Computed values

tetragonal WO3 in P4/nmm, No. 129, -0.8% biaxial strain parallel to (001)
functional: HSE06@PBE
calculated minimum direct band gap: 2.247 eV
experimental value: unstrained WO3 (P21/c): smallest direct gap = 3.5 eV (direct optical gap, photoelectrochemical)

Nb2O5 in Pbam, No. 55, (010) biaxial strain, ε_∥ = +1.5%, ε_⊥ = 0
functional: HSE06@PBE
calculated minimum direct band gap: 4.334 eV
experimental value: unstrained Nb2O5 (orthorhombic T-phase, Pbam): band gap = 3.42 eV (powder, UV-vis spectroscopy)